Computed values

GaSiTe in R-3m / HSE06 with spin-orbit coupling where it matters, at 300 K / HSE06 hole DOS mass: 0.35 m₀
MoTc in Pm-3m / r²SCAN / net magnetic moment μ: 0.00 μ_B/atom
BeMgSe2 in I-42d / r²SCAN+rVV10 / E_f: -1.16 eV/atom
Cu2MoSe4 in I-42m / r²SCAN+rVV10 / average volume per atom: 23.2 Å³/atom
Ga4O8Ti in C2/m / HSE / a-axis lattice thermal conductivity at 300 K (BTE, HSE06): 5.14 W m⁻¹ K⁻¹ / b-axis lattice thermal conductivity at 300 K (HSE06, phonon BTE): 16.79 W m⁻¹ K⁻¹ / BTE-predicted c-direction phonon thermal conductivity κ_ph at 300 K in HSE06: 7.38 W m⁻¹ K⁻¹ / phonon mean free path at 50% cumulative lattice thermal conductivity at 300 K (BTE, HSE06): 32.4 nm / average lattice thermal conductivity without isotope scattering at 300 K from the Boltzmann transport equation using HSE06: 9.95 W m⁻¹ K⁻¹ / τ_4ph⁻¹/τ_tot⁻¹ for heat-carrying phonons at T = 300 K (HSE06, Boltzmann equation): 11.4 %
double perovskite Ba2ScTaO6 in Fm-3m / r²SCAN / E_f: -3.51 eV/atom
Na5Cu3(HAsO4)(AsO4)3 in P1 / r²SCAN+U / maximum local magnetic moment: 0.74 Bohr magnetons / volume magnetization μ_0M: 0.00 T / E(lowest non-FM order) − E(FM): -8 meV per magnetic atom
Fe4GeNi15 in P4/mmm / r²SCAN / density ρ: 8.96 g/cm³ / energy relative to competing phases: 7 meV atom⁻¹ / E_coh: 4.76 eV/atom / N(E_F): 0.60 per eV per atom
B2 FeCo in Pm-3m / r²SCAN, with independent particles / film extinction coefficient at 193 nm: 1.44 / film refractive index at 193 nm: 1.08
MgP2 in Pna2_1, (201) surface plane / r²SCAN / specific surface energy: 0.72 J m⁻²
Ti3Sn7O20 in Cmmm / HSE / average volume per atom: 11.5 Å³/atom
Hg2SnS4 in I-42m / r²SCAN+rVV10 / net magnetic moment μ: 0.00 μ_B/atom
CdHg2S3 in Cc / r²SCAN+rVV10 / density ρ: 6.64 g/cm³ / energy relative to competing phases: 32 meV atom⁻¹ / E_coh: 2.40 eV/atom
HfNb5 in Cmmm / r²SCAN / average volume per atom: 18.7 Å³/atom
Pd2SrZn2 in I4/mmm / r²SCAN / rms electron velocity at the Fermi level: 6.37 10⁵ m/s / plasma energy along the a direction: 4.64 eV / unscreened plasma frequency along b: 4.64 eV / intraband plasma frequency for c-axis polarisation: 3.53 eV
diarsenic pentaselenide in Fdd2 / r²SCAN / modulus of rigidity: 5 GPa / modulus of elasticity in tension: 11 GPa
AsInO3 in Pnma / r²SCAN / modulus of rigidity: 61 GPa / modulus of elasticity in tension: 157 GPa
Bi2OS2 in P4/nmm / r²SCAN+rVV10 / computed direct gap E_g^dir: 1.09 eV; vs measured: band gap 0.99 eV (tetragonal layered, CeOBiS2 type, powder, diffuse reflectance)
Cr3La2O12SbSr2 in C2/m, (31-1) surface plane / r²SCAN / specific surface energy: 1.49 J m⁻²
AgLaPt in Cmcm / Meep, on r²SCAN / wire-grid polarizer extinction ratio at 248 nm: 25.3 dB / transmission of the wire grid at 248 nm: 45 %
calcium chromite in Pnma / r²SCAN / maximum local magnetic moment: 2.39 Bohr magnetons / volume magnetization μ_0M: 0.00 T / E(lowest non-FM order) − E(FM): -24 meV per magnetic atom; vs measured: ordered moment 2.88 μB (for Cr, 1.5 K, neutron powder diffraction)
SbTi2Zr in Cmcm, (111) surface plane / r²SCAN / work function Φ: 3.61 eV
In2TiZr9 in P4/mmm / r²SCAN / average volume per atom: 22.2 Å³/atom
scheelite-type AgTcO4 in I41/a, (121) surface / r²SCAN+rVV10 / specific surface energy: 0.59 J m⁻²